Computed values

r2SCAN meta-GGA gives InGaNSb (P3m1) (-0.5% biaxial strain in the (0001) plane) a D(E) averaged from about 0.2 eV below to about 0.2 eV above EF of 0.194 states/eV per atom. r2SCAN meta-GGA gives B2 MnNi (Pm-3m, No. 221) a D(E) averaged from about 0.2 eV below to about 0.2 eV above EF of 0.541 states/eV per atom, a mean Fermi speed of 4.277 10⁵ m/s, a spin polarisation of the electronic states near the Fermi level of -41.60 % and a highest spin moment of any atom of 3.845 μB. DFT (PBEsol) gives Ge3SnO8 (Immm) an orientationally averaged effective hole mass (harmonic average) of 1.311 m₀. HSE06 hybrid DFT predicts that B2 BaS has a calculated lowest direct band-gap energy E_dir of 2.461 eV. In experiments on BaS (NaCl type, Fm-3m), the smallest direct gap is 3.94 eV (single crystal, 2 K, direct gap at X point). DFT (PBEsol) predicts that ordered Hf0.5Zr0.5N (P3m1, No. 156) (at 6 GPa) has a unit-cell parameter a of 3.119 Å, a unit cell dimension c of 21.51 Å, a crystal density of 10.91 g/cm3, a mean nearest-neighbour distance of 2.241 Å, a shortest Hf–neighbor distance in the first coordination shell of 2.229 Å and a maximum first-shell Hf–neighbour separation r_max of 2.245 Å. PET-OMat-S (machine-learned potential) predicts that cubic Laves phase SrPd2 has a B0 of 78 GPa. MACE-MPA-0 (machine-learned potential) predicts that GaInAl2N4 (P2/m, No. 10) has an atomic volume of 10.0 Å³ per atom. LDA (VWN) predicts that NbMoN2 (P-3m1, No. 164) ([1-100]–[0001] shear strain: +3%) has a D(E) averaged from about 0.2 eV below to about 0.2 eV above EF of 0.387 states/eV per atom. rev-vdW-DF2 predicts that GeSi2N4 (Pm, No. 6) has a calculated lowest direct band-gap energy E_dir of 3.604 eV. DFT-LDA predicts that MgMn6Sn6 (P6/mmm, No. 191) (+2% equibiaxial strain in (0001)) has a D(E) averaged from about 0.4 eV below to about 0.4 eV above EF of 0.663 states/eV per atom, a spin polarisation of the electronic states near the Fermi level of -28.16 % and a highest spin moment of any atom of 2.221 μB. Experiment gives unstrained MgMn6Sn6 (P6/mmm) an ordered moment of 2.32 μB (powder, for Mn, 2 K, neutron diffraction). SevenNet-0 (machine-learned potential) predicts that YHF (F-43m, No. 216) (using the ScHF cell parameters) has a minimum optical phonon frequency ω_min at the Γ point (imaginary modes negative) of -272.8 cm^-1. HSE06 hybrid DFT predicts that cubic SrF2 (Fm-3m, No. 225) (at 4 GPa) has a calculated electronic band gap of 9.14 eV.